Calculations on rhombohedral Ga3Co8Fe4Si (space group R-3m) with DFT-r2SCAN yield a V/N of 11.3 Å^3/atom. With r2SCAN+rVV10, we obtain for orthorhombic SnNa2SCl2 (space group Imm2) a V/N of 23.5 Å^3/atom. With DFT-r2SCAN, we obtain for Mn3Al2Si4 (space group I4/mmm) a V/N of 11.8 Å^3/atom. With r2SCAN+rVV10, we obtain for triclinic Ca7Ge4Cl28 (space group P-1) a V/N of 29.4 Å^3/atom. Calculations on LaBi (space group Fm-3m) with r2SCAN+rVV10 yield a V/N of 36.4 Å^3/atom. Calculations on tetragonal CoYN (space group P42/mmc) with DFT-r2SCAN yield a V/N of 14.4 Å^3/atom. With DFT-r2SCAN, we obtain for orthorhombic BeIrB3 (space group Pmn21) a V/N of 8.3 Å^3/atom. With DFT-HSE06, we obtain for ZnAlSiAsTe3 (space group Cm) a V/N of 27.9 Å^3/atom. Calculations on YInBi2 (space group P21/m) with r2SCAN+rVV10 yield a V/N of 29.0 Å^3/atom. Calculations on tetragonal AlInMgS4 (space group I-4) with DFT-r2SCAN yield a V/N of 23.6 Å^3/atom. Calculations on SrC6Cl (space group P-3m1) with DFT-r2SCAN yield a V/N of 14.5 Å^3/atom. Calculations on zincblende MgSe with DFT-r2SCAN yield a V/N of 26.3 Å^3/atom. Calculations on monoclinic Be2B2O5 (space group Cm) with DFT-r2SCAN yield a V/N of 7.2 Å^3/atom. With r2SCAN+rVV10, we obtain for LaMg2Sb2 (space group P-3m1) a V/N of 28.8 Å^3/atom. With DFT-r2SCAN, we obtain for monoclinic PON (space group Cc) a V/N of 11.7 Å^3/atom. Calculations on rhombohedral InCd (space group R-3m) with DFT-r2SCAN yield a V/N of 24.0 Å^3/atom. Experimentally, In2ZnS4 (R3m) has a volume of 22.90 Å³/atom (diffraction). Calculations on monoclinic In2ZnS4 (space group P2/m) with DFT-HSE06 yield a V/N of 24.2 Å^3/atom. Calculations on LiSc3As2TeS (space group P21/m) with DFT-r2SCAN yield a V/N of 21.7 Å^3/atom. Calculations on zinc-blende GeSi (space group F-43m) with DFT-r2SCAN yield a V/N of 21.3 Å^3/atom. With DFT-r2SCAN, we obtain for Na3PO4 (space group Pmn21) a V/N of 13.6 Å^3/atom. With r2SCAN+U, we obtain for monoclinic VTiLa2O6 (space group P21/c) a V/N of 12.4 Å^3/atom. With r2SCAN+rVV10, we obtain for monoclinic W2HgSmO8 (space group P21/c) a V/N of 15.7 Å^3/atom. In the lab, TiGe2 (Fddd) shows a volume of 15.97 Å³/atom (diffraction). With DFT-r2SCAN, we obtain for hexagonal TiGe2 (space group P6222) a V/N of 15.8 Å^3/atom. With DFT-PBEsol, we obtain for Sc2BC2 (space group I4/mmm) a V/N of 11.5 Å^3/atom.